{"compound": "orthorhombic ordered Mg0.75Zn0.25Se", "space_group": "Amm2", "system": "(010) plane strained biaxially by +1%", "method": "r2SCAN", "static relative permittivity": 7.3}
{"compound": "K3VO4", "space_group": "I-42m", "system": "-1% biaxial strain in the (001) plane", "method": "LDA", "V/N [Å³/atom]": 18.5, "lab value": "unstrained K3VO4 (I-42m): volume = 17.82 Å³/atom (diffraction)"}